Calculated properties

iron arsenide (space group P6_3/mmc) was studied in LDA (remark: not the ground state), where its net magnetic moment μ equals 0.00 μ_B/atom.
Within PBE, CGe2O6 (space group C222) is found to have a cell volume per atom of 13.4 Å³ per atom.
pyrite-type cobalt ditelluride was studied in r²SCAN, where its cell volume per atom equals 20.6 Å³ per atom. When CoTe2 (Pnnm) is measured, the volume is 21.60 Å³/atom (diffraction).
Within PBE, Se5TeZn6 (space group P3m1) is found to have an electron effective mass m* of 0.08 m_0.
Cd5S3Se2 (space group Cm) (+3% biaxial strain in the (001) plane, other dimensions held) was studied in r²SCAN, where its directional harmonic mean hole mass ⟨1/mh*⟩⁻¹ equals 0.299 m_0.
Within GFN1-xTB (tight binding), ordered Sn0.25Si0.75 (space group P-4m2) is found to have a cell volume per atom of 24.1 Å³ per atom.
Within PBEsol, ordered Mg0.5Zn0.5O (space group R3m) (biaxially strained by +2.4% in the (0001) plane) (remark: without LO-TO splitting) is found to have a highest optical phonon frequency at Γ of 526 cm⁻¹.
Within MACE-MPA-0 (machine-learned potential), ordered PtP1.75Sb0.25 (space group R3) is found to have a compression modulus of 172 GPa.
Within LDA, Sr2HfSnO6 (space group P4/m) is found to have a theoretical E_gap of 3.28 eV.
CuInPI (space group I212121) (+1.5% shear strain between [010] and [001]) was studied in revPBE (remark: doubtful: the differences between the cells may be largely numerical noise or rounding), where its electron effective mass m* equals 0.07 m_0.
Within CHGNet 0.3.0 (machine-learned potential), Be2MgO5Zn2 (space group Cm) (biaxially strained by +1.5% in the (001) plane) is found to have a cell volume per atom of 10.0 Å³ per atom.
AlInN4Sc2 (space group P2/m) was studied in LDA, where its lattice parameter a equals 5.307 Å, its cell length b equals 3.134 Å, its cell parameter along the c axis equals 5.430 Å, its mass density equals 5.618 g/cm³, its mean NN distance equals 2.161 Å and its angle β between the conventional lattice vectors a and c equals 109.7 deg.
Within r²SCAN, HoAgTe2 (space group I41/amd) (remark: doubtful) is found to have a DOS within ~0.2 eV of EF of 0.462 states/eV per atom and a spin polarization near EF of -75.92 %.
NiSi2Ti (space group P4/mmm) (biaxially strained by -3% in the (001) plane) was studied in r²SCAN, where its DOS within ~0.2 eV of EF equals 0.484 states/eV per atom, its strain energy equals 24.15 meV atom⁻¹ and its mean in-plane stress (negative in compression) equals -11.01 GPa.
A 2D form of BiBr6V (+1% uniaxial strain along the shortest lattice vector) was studied in PBEsol, where its electron affinity χ equals 5.43 eV.
MoReTe4 (space group P-6m2) (1 GPa) was studied in r²SCAN+rVV10 (remark: doubtful), where its net magnetic moment μ equals 0.17 μ_B/atom.
Within RPBE, BaO6SrZr2 (space group Pmm2) is found to have a directional harmonic mean hole mass ⟨1/mh*⟩⁻¹ of 1.389 m_0.
Within MACE-MPA-0 (machine-learned potential), rock-salt cobalt(II) oxide (space group Fm-3m) (remark: not the ground state) is found to have a cell volume per atom of 10.2 Å³ per atom. As measured, CoO (Fm-3m) has a volume of 9.65 Å³/atom (diffraction).
argutite (germanium dioxide) (+1.5% strain along [110], no Poisson relaxation) was studied in LDA, where its theoretical E_gap equals 0.98 eV. Experiment gives unstrained GeO2 (rutile, P42/mnm) a band gap of 4.68 eV.
Within PBEsol, hexagonal vanadium diboride is found to have a ρ0λ within the basal plane of 7.621 10⁻¹⁶ Ω m² and a bulk resistivity × MFP, c direction of 6.270 10⁻¹⁶ Ω m².
Within r²SCAN, fluorite-type tin dioxide (space group Fm-3m) (3 GPa) is found to have a cell volume per atom of 10.7 Å³ per atom. Experimentally, SnO2 (P42/mnm) at ambient pressure has a volume of 11.97 Å³/atom (diffraction).
Hg2STe (space group P3m1) (+2% biaxial strain in the (0001) plane, other dimensions held) was studied in LDA, where its theoretical E_gap equals 0.00 eV.
Ru2GeSi (space group P4/mmm) was studied in WC, where its theoretical E_gap equals 0.00 eV. When RuSi0.5Ge0.5 (alloy, P213) is measured, the band gap is 0.2 eV (electrical transport).
Within LDA, Cu2Rh (space group I4/mmm) is found to have a DOS within ~0.2 eV of EF of 1.086 states/eV per atom and a mean carrier speed at the Fermi energy of 3.101 10⁵ m/s.
ordered In0.5Ga0.5Se (space group I222) (biaxially strained by -0.75% in the (001) plane) was studied in r²SCAN, where its lattice parameter a equals 6.510 Å, its cell length b equals 7.882 Å, its cell parameter along the c axis equals 8.070 Å, its mass density equals 5.494 g/cm³, its mean NN distance equals 2.661 Å and its minimum distance from Ga to its nearest neighbors equals 2.435 Å.
F5K2Ni (space group C2/m) was studied in PBE+U, where its net magnetic moment μ equals 0.00 μ_B/atom.
Within MACE-MPA-0 (machine-learned potential), Hg4SSeTe2 (space group R3m) is found to have a lowest ω_opt(Γ) (< 0 if imaginary) of 20.45 cm⁻¹.
Ta2NbC3 (space group P-3m1) was studied in PBE, where its mass density equals 12.08 g/cm³, its mean NN distance equals 2.233 Å, its lattice parameter a equals 3.167 Å, its cell parameter along the c axis equals 7.765 Å and its mean bond length between the Nb site and its 6 nearest neighbours equals 2.250 Å.
Cu2H2Pd (space group I4/mmm) (in the unit cell of Li2PdH2) was studied in PBEsol, where its bulk resistivity × MFP, c direction equals 31.91 10⁻¹⁶ Ω m².
Within LDA, rock-salt YSb (space group Fm-3m) (at 4.5 GPa) is found to have a theoretical E_gap of 0.00 eV.
Within PBEsol, L12 TiAl3 (space group Pm-3m) is found to have a mass density of 3.475 g/cm³, a mean NN distance of 2.792 Å, a lattice parameter a of 3.948 Å and a minimum Al–neighbor distance d_min of 2.792 Å. As measured, it has a = 3.967 Å (metastable L1_2, AuCu3 type, made by mechanical alloying). As measured, TiAl3 (I4/mmm) has a density of 3.4 g/cm³.
O4SnW (space group P4/mmm) (biaxially strained by +1.2% in the (110) plane) was studied in PBE, where its strain along the (110) plane normal equals -0.391 %.